Calculated properties

## amorphous indium-gallium oxide (2:1 In:Ga), O atom (of a hydroxyl; neighbours Ga at 1.98 Å (which has 3 O), In at 2.28 Å (5 O), In at 2.30 Å (6 O); H at 1.009 Å; 1.01 Å from the defect) at interstitial H (charge -1; as a hydroxyl; nearest metals Ga at 2.4 Å, In at 2.7 Å, In at 2.8 Å, In at 2.8 Å and In at 3.2 Å)
r2SCAN results
remark: such values missed their lab check; a learned potential made the glass; it may ionize in a larger cell; metals trap two of the electrons, and in HSE06 such forms are almost never as stable as charge +1; the sign means little, as η is near 1
nuclear quadrupole coupling constant C_Q of ¹⁷O: 4.24 MHz
quadrupolar asymmetry: 0.80

## silicon, substitutional lead atom, electrically neutral, 1x10^20 defects/cc
PBEsol (partly with r2SCAN force constants) + T-matrix and Boltzmann transport results
remark: the same calculation in r2SCAN missed its lab check
mean phonon-defect scattering rate τ⁻¹ at 1 THz from the mass perturbation VM alone: 2.0 ns⁻¹
mean phonon-defect scattering rate τ⁻¹ at 1.5 THz from the mass perturbation VM alone: 24 ns⁻¹
mean phonon-defect scattering rate τ⁻¹ at 2 THz from the mass perturbation VM alone: 490 ns⁻¹
mean phonon-defect scattering rate τ⁻¹ at 3 THz from the mass perturbation VM alone: 71 ns⁻¹
mean phonon-defect scattering rate τ⁻¹ at 4 THz from the mass perturbation VM alone: 49 ns⁻¹
mean phonon-defect scattering rate τ⁻¹ at 6 THz from the mass perturbation VM alone: 61 ns⁻¹

## Be-substituted rocksalt MgO (1 Be_Mg per 16-f.u. cell), (111) film at -2% biaxial strain, space group Cm, pseudocubic axes a ≤ b ≤ c, single domain at 0 K and fixed strain
LDA results
remark: not checked against measurements; r2SCAN+rVV10 missed a lab check of how strain shifts anatase's soft mode; r2SCAN+rVV10 misses the rise in permittivity seen in real (Be,Mg)O films
electric-field-induced polarisation at 1 MV/cm along the softer of the two film-normal directions: 0.83 μC/cm²
capacitive energy density at 1 MV/cm (E ⊥ film plane, softer bias direction): 0.41 J/cm³

## stack of two identically oriented 1H-MoS2 monolayers with no lateral offset, layers pressed together at 4 GPa, registry given from bottom to top, anions as capital letters
rev-vdW-DF2 results
remark: not checked against measurements; sensitive to the choice of valence shells
total energy (enthalpy under pressure) referenced to AbA BcB stacking: 198.95 meV per unit cell
interlayer distance between facing atomic planes: 3.281 Å

## D022 NbPd3 in I4/mmm
r2SCAN results
length of lattice vector a: 3.9014 Å
c-axis length: 8.0256 Å
experimental value: a = 3.87, c = 7.96 Å (diffraction)

## amorphous organosilica (SiCOH) with a quarter of its siloxane linkages replaced by Si-CH2-Si (represented by Si32C16O48H32), reaction Si-O + H2O → Si-OH + H-O of one molecule with one Si-O bond, for one representative 1.64 Å Si–O bond, attacked Si coordinated by 2 O and 2 C, leaving O by 2 Si, Si–O–Si angle 131°
transition-state theory on r2SCAN+rVV10 results
remark: not checked against measurements; the glass is a bond-switching model; may be several orders of magnitude too high; the highest of 2 saddles; rough, as the saddle's unstable mode wasn't resolved; no tunnelling or back reaction
log10(k/s⁻¹) at 25 °C, with the molecule already next to the bond: -20.5
log10 of the rate in s⁻¹, normalized per bond, at the equilibrium gas loading for 1 bar and 25 °C: -20.5

## amorphous In-Ga-Zn oxide (In:Ga:Zn = 3:1:1), O atom (of a hydroxyl; neighbours In at 2.20 Å (which has 5 O), In at 2.21 Å (6 O), In at 2.38 Å (6 O); H at 1.009 Å; 1.01 Å from the defect) at interstitial H (charge +1; as a hydroxyl; nearest metals In at 2.6 Å, In at 2.6 Å, In at 2.8 Å, In at 2.9 Å and In at 3.1 Å), 1 eV broadening, energy scale calibrated to ZnO's measured peak
r2SCAN with half a core hole results
remark: such values missed their lab check; a learned potential made the glass
leading-edge position of the O K-edge XAS at σ_abs = 0.25 Mb: 533.08 eV
centroid energy of the O K-edge absorption spectrum between 528 and 548 eV: 539.58 eV
1st peak energy in O K-XANES (of 2 peaks): 534.6 eV
energy of the 2nd of 2 peaks in the O K-edge XANES: 539.6 eV

## amorphous MoO3 slab with a surface OH density of 4.1 per nm², modeling the native oxide on molybdenum, tricarbonyl(trimethylenemethane)ruthenium adsorbed on a full inhibitor layer of 3-hexyne (bound by hexyne + H* → C6H11*; 2.7 per nm²), supercell area of 1.46 nm²
HSE06-D3(BJ)//r2SCAN+rVV10 results
remark: not checked against measurements; one patch of a glass that a learned potential made
energy of molecular adsorption, with negative values meaning bound: -0.56 eV

## amorphous HfO2 with 6.7 OH per nm², reaction C5H7O2* + H* → Hacac at a full inhibitor layer of acetylacetone (enol) (bound by Hacac + OH* → C5H7O2* + H2O; 3.3 per nm²), 1.19 nm² cell
transition-state theory on HSE06-D3(BJ)//r2SCAN+rVV10 results
remark: r2SCAN+rVV10 missed its lab check on layers' densities and losses; one patch of a glass that a learned potential made; the loss may only thin the layer
base-10 logarithm of the per-site net rate in s⁻¹ at 150 °C, assuming no competing reactions: -10.6
base-10 logarithm of the per-site net rate in s⁻¹ at 250 °C, assuming no competing reactions: -4.9
base-10 logarithm of the per-site net rate in s⁻¹ at 350 °C, assuming no competing reactions: -1.0
base-10 logarithm of the per-site net rate in s⁻¹ at 450 °C, assuming no competing reactions: 1.7

## (Mg, Mo)-codoped w-AlN with Mg on 12.5% and Mo on 4.17% of cation sites, stress-free, Al40Mg6Mo2N48 SQS supercell, one configuration
r2SCAN+rVV10 results
mean Born effective charge of Al, ⊥ c: 2.59 e
mean c-axis Born effective charge of Al: 2.74 e
mean Born effective charge of Mg, ⊥ c: 1.83 e
mean c-axis Born effective charge of Mg: 2.11 e
mean Born effective charge of Mo, ⊥ c: 3.28 e
mean c-axis Born effective charge of Mo: 4.32 e

## gas-phase reaction Ti(NMe2)4 → TiH(NMe2)3 + MeN=CH2
PBE0-D3(BJ) results
remark: not checked against measurements
ΔH‡ (298 K), one step: 205.6 kJ mol⁻¹
molar entropy of activation for one step at 298 K and 1 bar: -11 J/(mol K)

## amorphous Al2O3 with 7.2 OH per nm², inhibitor layer of ethanethiol (bound by EtSH + OH* → C2H5S* + H2O), 1.11 nm² cell, 0.9 molecules per nm²
r2SCAN+rVV10 results
remark: one patch of a glass that a learned potential made; the slab has a lower form
mean d_S-Al at the adsorbate-surface interface: 2.21 Å
mean Bader charge of the largest adsorbed fragment of a molecule: -0.80 e
change in cell dipole moment relative to the uninhibited surface, positive with the positive end outward: -0.08 e Å

## (0001)-oriented wurtzite ZnO between short-circuited silicon-terminated NiSi2(111) electrodes, ferroelectric thickness 8 cation layers, mismatch strain applied to fluorite-phase NiSi2, abrupt junctions, one domain
RPBE on r2SCAN+rVV10 geometries results
remark: not checked against measurements; carriers spilled into the film in r2SCAN+rVV10, so barriers and fields reflect a pinned band edge, not the interface
electric field across the film thickness (negative when opposing the polarisation): 3.2 MV/cm

## amorphous phase of Si2N2O, reaction Si-O + HCl → Si-Cl + H-O of one molecule with one Si-O bond, for one representative 1.64 Å Si–O bond, attacked Si coordinated by 1 O and 3 N, leaving O by 2 Si, Si–O–Si angle 126°
r2SCAN+rVV10 results
remark: a learned potential made the glass
change in zero-point energy on forming the prereaction complex from the gas-phase molecule and the empty glass: 0.06 eV

## clean (100) surface of TiN, C atom (bonded to H, O and 2 C) of intact adsorbed AlMe2(OiPr), surface coverage 0.86 nm⁻²
RPBE ΔSCF on r2SCAN+rVV10 geometries results
remark: its lab check passed, but had no case like this; the hole is probably overscreened in this small cell
binding energy of the C 1s photoemission line (zero at the Fermi level, calibrated using one measured line): 287.70 eV

## gas-phase reaction P(NMe2)2 → P(NMe2) + NMe2
ωB97M-V//PBE0-D3(BJ) results
remark: not checked against measurements
ΔH_diss(298 K) of the bond: 266.3 kJ mol⁻¹
Gibbs free energy of reaction at 298 K and 1 bar: 217 kJ mol⁻¹
Gibbs free energy of reaction at 500 K and 1 bar: 182 kJ mol⁻¹
Gibbs free energy of reaction at 700 K and 1 bar: 148 kJ mol⁻¹

## InGaZnO4 (R3m) with F on 6.25% of the O sites (3.1×10²¹ cm⁻³), crystal with Ga and Zn in separate layers, periodic array of neutral dopants, site beside 1 Ga and 3 Zn, at the undoped r2SCAN lattice, site symmetry 3m, no spin-orbit coupling
LAK on r2SCAN geometries results
remark: not checked against measurements; another form is close in energy, and other methods may prefer it
penetration of the Fermi level into the rigid conduction band of the undoped host filled with as many electrons: 1.952 eV
Fermi-level density of states N(EF) for the same number of electrons in rigid host bands: 3.4e+21 per eV per cm³

## amorphous indium-gallium oxide (3:1 In:Ga), O atom (bonded to 4 In; 3.85 Å from the defect) at interstitial H (charge -1; as H on metal; nearest metals In at 1.8 Å, In at 2.0 Å, Ga at 2.8 Å, In at 3.0 Å and Ga at 3.1 Å)
LAK on r2SCAN geometries results
remark: such values missed their lab check; a learned potential made the glass; usually not the lowest form at this charge
nuclear quadrupole coupling constant C_Q of ¹⁷O: 2.28 MHz

## gaseous ZrCl4(OH2), name: aquatetrachlorozirconium
binary-encounter-Bethe (BEB) theory on Hartree-Fock orbitals with an ωB97M-V threshold results
remark: not checked against measurements; Hartree-Fock's electronic state may differ from DFT's
total electron-impact ionization cross section at 12 eV: 0.166 Å²
total electron-impact ionization cross section at 15 eV: 1.92 Å²
total electron-impact ionization cross section at 20 eV: 6.35 Å²
total electron-impact ionization cross section at 30 eV: 12.1 Å²
total electron-impact ionization cross section at 50 eV: 16.8 Å²
total electron-impact ionization cross section at 70 eV: 17.9 Å²

## the aqueous equilibrium [TaO(OH)3(H2O)2] + C6H8O7 ⇌ [Ta(C6H6O7)(OH)3(H2O)] + 2 H2O, ligand, in any protonation state: citrate
r2SCAN-D4/SMD//B3LYP-D4 with 12 explicit outer waters results
remark: not checked against measurements, and ωB97M-V/SMD's mean absolute error on binding constants is 1.8 log units
log10(Keq) at T = 25 °C: 5.5

## amorphous SiO2 with 4.1 OH per nm², reaction O-H* + HfCp2Cl2 → O-Hf(C5H5)Cl2* + CpH (HfCp2Cl2 = dichlorobis(cyclopentadienyl)hafnium) at a full inhibitor layer of (dimethylamino)trimethylsilane (bound by SiMe3(NMe2) + H* → SiC3H9* + C2H7N; 2.8 per nm²), less one molecule per cell,, 1.45 nm² cell, gas at 10 Pa
transition-state theory on HSE06-D3(BJ)//r2SCAN+rVV10 results
remark: not checked against measurements; one patch of a glass that a learned potential made; the slab has a lower form; with estimated vibrations
log10 of the surface reaction rate constant relative to the adsorbed state, k in s⁻¹, T = 250 °C: -9.4

## antipolar orthorhombic Hf0.5Zr0.5O2 (Pbca) with 6.25 cat.% La, 6.25 cat.% Sc and charge-compensating oxygen vacancies (3.12% of O sites), stress-free, Hf14Zr14La2Sc2O62 SQS supercell, one configuration
r2SCAN+rVV10 results
remark: not checked against measurements
shortest pseudocubic lattice parameter: 5.029 Å
median of the three pseudocubic lattice parameters: 5.117 Å
largest of the three pseudocubic cell lengths: 5.259 Å

## intermediate in the aqueous cleavage of the Si-O bond of Si(CH3)(OH)2-OSiH3 (a cluster model of a low-k organosilicate) by HF2⁻, 3 further explicit waters, etchant at 1 mol/L, associative path; at this point: adduct
ωB97M-V/SMD//B3LYP-D4 results
Wiberg index of the scissile Si–O bond to the leaving group: 0.43
intrinsic atomic orbital partial charge on the central silicon atom: 1.82 e
IAO-derived partial atomic charge on the O being displaced: -0.95 e
Wiberg bond index (WBI) for the new Si-F bond: 0.48

## orthorhombic (Pca2_1) Hf0.5Zr0.5O2(001) ferroelectric capacitor with W(110) electrodes at zero bias, bcc W strained to fit an ordered-alloy film of 8 cation layers, sharp interfaces, single domain, P defined relative to cubic fluorite, additional O incorporated at the top-electrode interface (1/6 per outermost cation)
TASK on r2SCAN+rVV10 geometries results
remark: not checked against measurements; such voltages were far off in lab checks, mostly with the wrong sign
built-in voltage Vbi (top minus bottom electron barrier, D = 0): 0.00 V